Calculated properties

| crystal | space group | case | method | remark | result | observed |
|---|---|---|---|---|---|---|
| H2V2O5 | C2/m | (100) surface, 6.0 Å film | HSE06 | - | calculated bandgap energy 2.31 eV | H2V2O5 (C2/m): optical gap 1.2 eV (nanostructure, absorption onset from reflectance) |
| TaNi5 | Cmmm | - | PBEsol | - | incompressibility 237 GPa | - |
| InGa$_{4}$N$_{2}$As$_{3}$ | R3m | (11$\bar{2}$0) surface, slab thickness = 7.4 Å | PBEsol | - | EA 3.97 eV | - |
| Cd$_{3}$Se$_{2}$Te | Cc | (010) surface, slab thickness = 3.8 Å | mTASK | - | EA 2.55 eV | - |
| ordered AlP$_{0.5}$Sb$_{0.5}$ | I$\bar{4}$2d | (110) surface, slab thickness = 6.2 Å | BEEF-vdW | - | EA 5.15 eV | - |
| Y2Ta2C3 | C2/m | (001) surface, 5.4 Å film | PBEsol | - | near-Fermi-level density of states (DOS, window half-width ≈ 0.2 eV) 0.730 states/eV per atom | - |
| AuAg$_{4}$Zn$_{4}$ | I4/mmm | (110) surface, slab thickness = 6.2 Å | r²SCAN | doubtful: it includes the strain energy of another functional's geometry | E$_{surf}$ 1.03 J m⁻² | - |
| Hf$_{7}$Ta | Im$\bar{3}$m | - | HSE06 | - | formation energy from the elements 0.30 eV/atom | - |
| SrCaCdP2 | Cmc21 | - | PBEsol | doubtful | static dielectric constant κ 17.7 | - |
| D022 TaPd3 | I4/mmm | Ni substituting for Ta, 1 in 9 | HSE06 | - | substitutional energy 1.47 eV | - |
| CaMgAgInSe$_{4}$ | I$\bar{4}$ | - | TPSSh | - | calculated bandgap energy 2.05 eV | - |
| Ge$_{10}$Si$_{5}$C | P1 | - | PBEsol | doubtful: it relaxed to a cell whose proportions differ from the given one's by over 8% | near-Fermi-level density of states (DOS, window half-width ≈ 0.4 eV) 0.070 states/eV per atom | - |